Computed values

Compound  Space group  System  Functional  Remark  Result  lab value
cubic GaP  -  neutral gallium on the phosphorus site, 32-site supercell, μ_P at the P-rich limit  PBEsol+D3(BJ)  -  formation enthalpy 3.41 eV  -
BiSbSe₂Te  -  freestanding sheet  HSE06  -  E_vac − E_VBM 6.07 eV  -
Ga3AlN4  Cm  (010) surface, 7.9 Å film  HSE06@PBE  -  calculated Eg^dir 3.222 eV  Ga3AlN4 (alloy, P63mc): band gap 3.95 eV (film, 106 nm, 300 K, spectroscopic ellipsometry)
TiMoW₂Ge₈  Pm  -  PET-MAD-S 1.6 (machine-learned potential)  -  speed of sound (shear waves, polycrystal) 3.248 km s⁻¹; θD^el 426.3 K  -
Mo₄TeSeS₆  -  freestanding sheet  RPBE  -  effective mass of electrons 0.68 m_0  -
HfZrTi₂O₈  C222  -  PBE  -  volumetric mass density 5.228 g/cm^3; nearest-neighbor distance averaged over all atoms 1.999 Å; cell parameter a 5.544 Å; b-axis length 10.20 Å; c-axis lattice parameter 5.544 Å; average distance from Hf to its 6 nearest neighbors 2.082 Å  -
Ti₄MoN₅  C2/m  substitutional sulfur impurity at the nitrogen site (next to 2 Mo and 4 Ti), site fraction 1/15  PBEsol  -  N(E) within ~0.4 eV of EF 0.417 states/eV per atom  -
Sc₅InN₆  Cmmm  -  PBEsol  -  calculated width of the largest electronic gap close to EF 0.300 eV; calculated HOMO-LUMO gap 0.300 eV  -
AgNO2  Imm2  Si substituting for N, 1 in 8  r2SCAN  doubtful: it includes the strain energy of another functional's geometry  energy of substitution -2.98 eV  -
(1 0 0)-oriented HfTiO₄ surface  C2/m  15.1 Å slab  RPBE  -  E_vac − E_VBM 5.60 eV  -
W3Se4S2  -  sheet  HSE06  -  E_vac − E_VBM 5.67 eV  -
Mo3WSe2Te6  Pmm2  -  GLLB-SC  -  effective mass of electrons 0.66 m_0  -
PdPtCu₆  Fm3̄m  -  PBEsol  -  mean atomic volume 12.2 A^3/atom  -
(0 0 1)-oriented Cu₂Al₃ surface  Immm  6.9 Å slab  LDA  -  N(E) within ~0.2 eV of EF 0.290 states/eV per atom  -
(1 1 0)-oriented TiTaSi₄ surface  F222  4.1 Å slab  PBEsol  -  surface energy σ 2.19 J/m^2  -
(112̄0)-oriented YNbN₂S surface  P6̄m2  3.6 Å slab  PBEsol  -  calculated energy band gap 1.37 eV  -